DFT results

Task: estimate the SevenNet-0 (machine-learned potential) result for B2 MgPd (remark: without LO-TO splitting).
Answer: maximum zone-center phonon frequency (no LO-TO splitting) 187 cm-1

Q: What does SevenNet-l3i5 (machine-learned potential) give for AgLaTiO4 [I4mm] (remark: without LO-TO splitting)?
A: The maximum zone-center phonon frequency (no LO-TO splitting) is 671 cm-1.

Task: estimate the SevenNet-0 (machine-learned potential) result for Pb₂NbSnO₆ [I4mm, tetragonal] (remark: doubtful: it relaxed to a cell whose proportions differ from the given one's by over 8%; without LO-TO splitting).
Answer: maximum zone-center phonon frequency (no LO-TO splitting) 750 cm-1

Task: estimate the revPBE+D3(BJ) result for NaCl-type AgI (remark: without LO-TO splitting).
Answer: maximum zone-center phonon frequency (no LO-TO splitting) 94 cm-1
In the lab, AgI (P63mc) shows a highest zone-centre phonon of 112 cm⁻¹ (nanostructure, Raman scattering).

Task: estimate the DFT (PBE) result for TiSiC₂ [P6₃mc, hexagonal] (biaxial ε_∥ = +1.6%, (112̄0) plane) (remark: without LO-TO splitting).
Answer: maximum zone-center phonon frequency (no LO-TO splitting) 752 cm-1

Q: What does PET-MAD-S 1.6 (machine-learned potential) give for CsCl-type RuSi (uniaxial [001] strain of -1.5%) (remark: without LO-TO splitting)?
A: The maximum zone-center phonon frequency (no LO-TO splitting) is 254 cm-1.

Task: estimate the optB88-vdW result for CdZnSSe [R3m, rhombohedral] (remark: without LO-TO splitting).
Answer: maximum zone-center phonon frequency (no LO-TO splitting) 271 cm-1

Q: What does DFT (PBEsol) give for a nanosheet of CuSnO₂ (+0.8% in-plane biaxial strain) (remark: without LO-TO splitting)?
A: The maximum zone-center phonon frequency (no LO-TO splitting) is 554 cm-1.

Q: What does PET-OMat-S (machine-learned potential) give for ordered Si₂.₅Ge₀.₅C₂ [R3m, rhombohedral] (remark: without LO-TO splitting)?
A: The maximum zone-center phonon frequency (no LO-TO splitting) is 864 cm-1.

Q: What does MS2 give for ordered Ga₀.₅Al₀.₅P [P3m1, trigonal] (at 2 GPa) (remark: without LO-TO splitting)?
A: The maximum zone-center phonon frequency (no LO-TO splitting) is 462 cm-1.

Task: estimate the PET-OMat-S (machine-learned potential) result for Ga2AlPSb2 [P3m1] (remark: without LO-TO splitting).
Answer: maximum zone-center phonon frequency (no LO-TO splitting) 406 cm-1

Task: estimate the DFT (PBE) result for Ba₂TiSnO₆ [Fm3̄m, cubic] (remark: without LO-TO splitting).
Answer: maximum zone-center phonon frequency (no LO-TO splitting) 716 cm-1